Crystal; Space group; System; Method; Remark; Result; experiment
α-GeTe; -; under uniaxial strain of +2.4% in the [0001] direction; DFT-PBE; -; calculated min. direct gap 0.614 eV; -
YGa2; P6/mmm; -; MACE-MPA-0 (machine-learned potential); -; atomic volume 21 Å^3/atom; volume = 21.05 Å³/atom (diffraction)
TaMnRhAl; F-43m; -; PET-OMat-S (machine-learned potential); -; minimum optical phonon frequency ω_min at the Γ point (imaginary modes negative) 174.9 cm-1; -
SnZrS2Se2; -; sheet, biaxial in-plane strain ε = -0.5%; DFT-PBE; -; "E_strained − E_unstrained 0.551 meV per atom; mean normal membrane stress (tension positive) -0.365 N/m"; -
InH2F; P4/mmm; under uniaxial strain of -1.5% in the [001] direction; PET-OMat-S (machine-learned potential); -; "E_strained − E_unstrained 2.409 meV per atom; uniaxial stress (tension positive) -3.411 GPa"; -
CuCo; P4/nmm; -; PET-OMat-S (machine-learned potential); -; "Hill-averaged shear modulus GH 68.38 GPa; Young's modulus E in the Hill approximation 179.9 GPa; elastic stiffness constant C11 276.6 GPa; elastic stiffness constant C12 75.69 GPa; elastic stiffness constant C13 137.7 GPa; elastic stiffness constant C33 204.9 GPa"; -
Cd3SSeTe; Imm2; -; DFT (LDA); -; atomic volume 28 Å^3/atom; -
RbSbF6; R-3; under biaxial strain of -1.2% in the (10-10) plane; DFT-PBEsol; -; "E_strained − E_unstrained 1.081 meV per atom; ⟨σ∥⟩ (tension positive) -0.391 GPa"; -
rock-salt ScN; Fm-3m; -; PET-OMat-S (machine-learned potential); -; atomic volume 12 Å^3/atom; volume = 11.39 Å³/atom (diffraction)
InSc4N5; R-3m; under biaxial strain of +1.6% in the (0001) plane; DFT-PBEsol; -; calculated min. direct gap 1.478 eV; -
ZnSO4; F-43m; at 3 GPa; DFT-PBE; doubtful; directional harmonic mean hole mass ⟨1/mh*⟩⁻¹ 6.566 m₀; -
SnCuNiCo; P2_1/m; under uniaxial strain of -1.5% in the [001] direction; MACE-MPA-0 (machine-learned potential); -; "E_strained − E_unstrained 1.762 meV per atom; uniaxial stress (tension positive) -2.948 GPa"; -